Calculated properties

Task: estimate the r2SCAN meta-GGA result for monoclinic strontium tetraborate in #5.
Answer: volume 8.4 Å³/atom
In the lab, SrB4O7 (Pmn21) shows a volume of 8.37 Å³/atom (diffraction).

Q: What does r²SCAN+rVV10 give for α-germanium telluride in #160?
A: The volume is 27.2 Å³/atom.
When GeTe (Fm-3m) is measured, the volume is 26.81 Å³/atom (diffraction).

Q: What does r2SCAN meta-GGA give for monoclinic GeHgNa2O4 in #15?
A: The volume is 14.6 Å³/atom.

Q: What does r2SCAN meta-GGA give for tetragonal GaIr3Sb in #129?
A: The volume is 16.5 Å³/atom.

Q: What does vdW-DF-cx give for tetragonal ClEr3O3Se in #129?
A: The volume is 16.5 Å³/atom.

Q: What does r2SCAN meta-GGA give for tetragonal Al6As8MgSi in #111?
A: The volume is 23.0 Å³/atom.

Task: estimate the r²SCAN+rVV10 result for spinel CoIn2S4.
Answer: volume 20.9 Å³/atom

Q: What does r²SCAN+rVV10 give for MgZr4Pt4Au2Pb4Sn in I-4?
A: The volume is 21.7 Å³/atom.

Q: What does r²SCAN+rVV10 give for trigonal thorium ditelluride in #164?
A: The volume is 40.0 Å³/atom.

Task: estimate the r2SCAN meta-GGA result for BiGa2AsO6 in R3.
Answer: volume 14.3 Å³/atom

Q: What does r2SCAN meta-GGA give for orthorhombic C3Ga5Mo6Zn in #36?
A: The volume is 14.4 Å³/atom.

Task: estimate the r2SCAN meta-GGA result for HfZr2N3 in P-3m1.
Answer: volume 11.9 Å³/atom

Task: estimate the r2SCAN meta-GGA result for BaGe4O9 in Pca21.
Answer: volume 13.4 Å³/atom
As measured, BaGe4O9 (P3) has a volume of 13.17 Å³/atom (diffraction).

Q: What does r2SCAN meta-GGA give for triclinic As7Ni7RhSSe8 in #1?
A: The volume is 16.9 Å³/atom.

Task: estimate the r2SCAN meta-GGA result for cubic barium ruthenate in #201.
Answer: volume 14.0 Å³/atom
In the lab, BaRuO3 (R-3m) shows a volume of 13.78 Å³/atom (diffraction).

Task: estimate the r2SCAN meta-GGA result for orthorhombic Li2MgS4Si in #31.
Answer: volume 20.1 Å³/atom

Q: What does r2SCAN meta-GGA give for Sr4PdO5 in I4/m (no spin)?
A: The volume is 15.8 Å³/atom.

Q: What does r2SCAN meta-GGA give for tetragonal Fe2Ir2Mg in #129?
A: The volume is 14.5 Å³/atom.

Q: What does r²SCAN+rVV10 give for orthorhombic PtSnTe in #29?
A: The volume is 23.1 Å³/atom.

Task: estimate the r2SCAN meta-GGA result for tetragonal HHg2Mg3Rh4 in #139.
Answer: volume 14.8 Å³/atom

Q: What does r2SCAN meta-GGA give for Lu3InN4 in P2/c?
A: The volume is 13.3 Å³/atom.

Task: estimate the r2SCAN meta-GGA result for orthorhombic AlGeNaO4 in #33.
Answer: volume 13.8 Å³/atom

Task: estimate the r2SCAN meta-GGA result for cubic RuSSe in #198.
Answer: volume 16.3 Å³/atom

Q: What does r²SCAN+D4 give for monoclinic BrNbTe in #12?
A: The volume is 26.8 Å³/atom.